Calculated properties

| Formula | Symmetry | System | Theory | Remark | Result | experiment |
|---|---|---|---|---|---|---|
| Dy3CuSnS7 | P63 | - | r²SCAN | - | maximum thickness-shear-mode (TSM) coupling coefficient k² 5.7 %; thin-film piezo coefficient e31f (max.) 0.59 C m⁻²; highest piezoelectric harvester figure of merit 2.5 GPa | - |
| pyrochlore calcium pyrotantalate | - | - | r²SCAN | - | conduction-band Fröhlich electron–phonon coupling constant 2.50; electron polaron binding energy 200 meV; electron polaron effective mass 1.3 m_e; Fröhlich electron-phonon coupling parameter for holes 4.24; binding energy E_pol of a hole polaron 349 meV; polaron-renormalized hole effective mass 7.2 m_e | - |
| α-nitrogen | Pa-3, no. 205 | - | r²SCAN+rVV10 | without LO-TO splitting | highest Γ-point phonon frequency 2414 cm^-1 | highest zone-centre phonon 2328 cm⁻¹ (Raman) |
| Zr2FePdSb2 | I-42d, no. 122 | 600 K | r²SCAN | - | upper cut-off frequency enclosing 50% of the integrated spectral thermal conductivity κ(ω) for 100 nm grains 78 cm^-1; upper cut-off frequency enclosing 90% of the integrated spectral thermal conductivity κ(ω) for 100 nm grains 166 cm^-1 | - |